First-principles data

When RbCuH2O2 (C2) is calculated with DFT (PBEsol) (remark: doubtful), the lattice parameter b is 6.282 Å.
We ran r2SCAN meta-GGA on MgCdSn2O4 (Pm) and found that its length of lattice vector a is 5.083 Å, its lattice parameter b is 3.531 Å, its c-axis lattice parameter is 7.647 Å, its density ρ is 5.459 g/cc, its average distance from each atom to its closest neighbor is 2.074 Å and its ∠(a, c) of the conventional cell is 103.8 deg.
We ran DFT-LDA on a free-standing 2D crystal of germanium selenide (GeSe) and found that its E_f is -0.1 eV per atom.
When beta-manganese pyrovanadate (C2/m, No. 12) is calculated with PBE+U, the average volume per atom is 13 Å3/atom. In experiments on Mn2V2O7 (C2/m), the volume is 12.85 Å³/atom (diffraction).